{"compound": "tetragonal Zr4NiSn", "space_group": "I422, no. 97", "method": "HSEsol", "calculated bandgap [eV]": 0.00}
{"compound": "3R-MoS2", "space_group": "R3m, no. 160", "system": "+1% [1-100] uniaxial strain", "measured": "unstrained MoS2 (P63/mmc): highest zone-centre phonon 470 cm⁻¹ (300 K, infrared reflectivity)", "method": "DFT (LDA)", "remark": "without LO-TO splitting", "highest phonon wavenumber at q = 0 (without LO–TO splitting) [cm⁻¹]": 469}
{"compound": "Ga3Al4N7", "space_group": "R3m", "method": "DFT-PBEsol", "B0 [GPa]": 196}
{"compound": "monoclinic In3Ga2P4Sb", "space_group": "Cm, no. 8", "method": "hybrid DFT (HSE06)", "calculated bandgap [eV]": 1.18}
{"compound": "trigonal TiMo3Si2C6", "space_group": "P3m1, no. 156", "system": "+1.5% strain along [0001], no Poisson relaxation", "method": "HISS+SOC", "DOS near EF (about ±0.4 eV) [states/eV per atom]": 0.279, "E_strained − E_unstrained [meV per atom]": 3.735, "uniaxial stress (+ tensile, − compressive) [GPa]": 6.565}
{"compound": "orthorhombic Ta2SiC", "space_group": "Imm2, no. 44", "system": "lattice parameters set to W2SiC values", "method": "hybrid DFT (HSE06)", "lowest zone-center optical phonon frequency (negative if imaginary) [cm⁻¹]": 120.8}
{"compound": "orthorhombic NiSi2", "space_group": "Pnnm, no. 58", "system": "lattice parameters set to PtSi2 values", "method": "DFT (LDA)", "DOS near EF (about ±0.2 eV) [states/eV per atom]": 0.415}
{"compound": "tetragonal MnFe2Pt", "space_group": "I4/mmm, no. 139", "method": "DFT (r2SCAN)", "remark": "not the ground state; without LO-TO splitting", "highest phonon wavenumber at q = 0 (without LO–TO splitting) [cm⁻¹]": 273}